Formula & Space group & System & Functional & Remark & Result & expt. \\
\hline
rock-salt NaBr & Fm-3m & +3% biaxial strain in the (111) plane, other dimensions held & GW (G0W0@LDA) & - & calculated smallest direct gap 6.367 eV & unstrained NaBr (NaCl structure, Fm-3m): band gap 7.5 eV (approximate value) \\
GeSiO4 & I-4 & - & r²SCAN & - & volume 15.3 Å³ per atom & - \\
PdPt3 & Pm-3m & - & SevenNet-l3i5 (machine-learned potential) & - & bulk modulus 223 GPa & - \\
cubic perovskite CsCaF3 & Pm-3m & - & HSE & - & calculated smallest direct gap 9.297 eV & - \\
W7Mo & P-4m2 & - & r²SCAN & - & energy of formation 0.11 eV per atom & - \\
TaRuN & P4/nmm & - & GGA-PBEsol & - & volume 11.8 Å³ per atom & - \\
hcp lithium & - & uniaxial strain ∥ [0001]: -1.5% & r²SCAN & - & density of states within about 0.2 eV of the Fermi level 0.454 states/eV per atom; mean Fermi velocity 8.390 10⁵ m/s; Drude plasma energy (mean over directions) 6.777 eV; Drude plasma energy (in the basal plane) 6.710 eV; Drude plasma energy (along c) 6.909 eV; resistivity times mean free path, ρλ (mean over directions) 9.748 10⁻¹⁶ Ω m² & unstrained Li (Im-3m): plasma energy 6.4 eV (by fitting optical data), plasma energy 6.4 eV (Drude fit to optical data) \\
ordered In₀.₅Ga₀.₅N & I4̄2d & - & HSE06@PBE & - & calculated smallest direct gap 1.476 eV & In0.5Ga0.5N (alloy, wurtzite, P63mc): band gap 1.75 eV (film, 295 K, optical absorption) \\
AlBAs2 & P-4m2 & - & HSE06@PBE & - & calculated band gap 1.30 eV & - \\
Heusler LiPd₂Ge & Fm3̄m & - & AM05 & - & density of states within about 0.2 eV of the Fermi level 0.433 states/eV per atom; mean Fermi velocity 7.383 10⁵ m/s & - \\
AgCuAl & F4̄3m & - & PET-OMAD-S (machine-learned potential) & - & energy of formation 0.11 eV per atom & - \\
L12 scandium trialuminide & - & (111)-plane biaxial strain: +2.4% & AM05 & - & volume 17.5 Å³ per atom & - \\
indium phosphide & - & uniaxial strain ∥ [111]: +2.4% & GFN1-xTB (tight binding) & - & energy relative to the unstrained cell 4.093 meV/atom; uniaxial stress, positive in tension 2.109 GPa & - \\
ordered Zr₀.₅Ti₀.₅N & P6̄m2 & - & r²SCAN & - & density of states within about 0.2 eV of the Fermi level 0.273 states/eV per atom; mean Fermi velocity 5.251 10⁵ m/s; Drude plasma energy (mean over directions) 4.390 eV; Drude plasma energy (in the basal plane) 3.424 eV; Drude plasma energy (along c) 5.864 eV; resistivity times mean free path, ρλ (mean over directions) 14.37 10⁻¹⁶ Ω m² & - \\
L12 LaSn3 & Pm-3m & - & GGA-PBEsol & - & density 7.733 g/cm³; mean distance to the nearest neighbour 3.350 Å; lattice constant a 4.737 Å; mean distance from Sn to its 12 nearest neighbours 3.350 Å & a = 4.778 Å (polycrystal, powder X-ray diffraction) \\
Ca₂ZnN₂ & I4/mmm & under 4 GPa & GGA-PBE & without LO-TO splitting & top optical phonon 686 cm⁻¹ & - \\